{"compound": "Sc2NS", "space_group": "P6_3/mmc", "method": "r2SCAN", "net magnetic moment μ [μB/atom]": 0.00}
{"compound": "chalcopyrite zinc tin phosphide", "space_group": "I-42d", "method": "AMSET without the carriers' screening of phonons (r²SCAN's bands fitted to HSE06's, with spin-orbit coupling)", "n-type Seebeck coefficient S (10¹⁹ cm⁻³, 300 K, AMSET) [uV/K]": -108, "polar optical phonon scattering rate of electrons in the pure crystal at 300 K [per ps]": 4.7, "ratio of POP to total scattering rate for electrons in the pristine crystal at T = 300 K [%]": 93, "σ (AMSET, ne = 10¹⁹ cm⁻³, T = 300 K) [S/cm]": 894}
{"compound": "zinc-blende InAs", "space_group": "F-43m", "method": "HSE06 with spin-orbit coupling where it matters, at 300 K", "conduction-band DOS effective mass from HSE06 [m0]": 0.02}
{"compound": "sodium triniobate (NaNb3O8)", "space_group": "Ibam", "method": "r2SCAN", "volume per atom [Å³/atom]": 11.2, "measured": "volume = 11.08 Å³/atom (diffraction)"}
{"compound": "EuGd2Te4", "space_group": "P2/m", "method": "r2SCAN", "bulk modulus B [GPa]": 32}
{"compound": "CdSiN2", "space_group": "Pna21", "system": "(210) surface", "method": "r²SCAN+rVV10", "surface energy σ [J m-2]": 2.05}
{"compound": "Sc3Ge2S", "space_group": "Immm", "method": "r²SCAN with the coupling to phonons", "Sommerfeld coefficient γ (r2SCAN, SOC-corrected where applicable) [mJ/(mol K²)]": 7.54}
{"compound": "MgNiP", "space_group": "Pnma", "method": "r²SCAN, quasi-harmonic to first order", "average linear CTE at 300 K (r2SCAN) [×10⁻⁶ K⁻¹]": 15.3, "average linear thermal expansion coefficient from 300 to 1000 K calculated with r2SCAN [×10⁻⁶ K⁻¹]": 16.6, "r2SCAN Grüneisen parameter γ at 300 K": 2.03, "r2SCAN thermal pressure coefficient at 300 K [MPa/K]": 5.66}
{"compound": "Zr4RhAg", "space_group": "P4/mmm", "method": "r2SCAN", "Fermi velocity (RMS average) [10⁵ m/s]": 4.01, "ωp,a [eV]": 3.97, "ωp,b [eV]": 3.97, "c-axis plasma frequency [eV]": 2.59}
{"compound": "NaV(HPO4)(PO4)", "space_group": "Pc", "method": "r²SCAN+U", "net magnetic moment μ [μB/atom]": 0.08}
{"compound": "InTe5(20-1) surface", "space_group": "Cm", "method": "r²SCAN+rVV10", "surface energy σ [J m-2]": 0.33}
{"compound": "BiInSe3", "space_group": "R3m", "method": "r²SCAN's bands fitted to HSE06's (with spin-orbit coupling)", "HSE06 band gap of the underlying bands, including spin–orbit coupling [eV]": 0.64}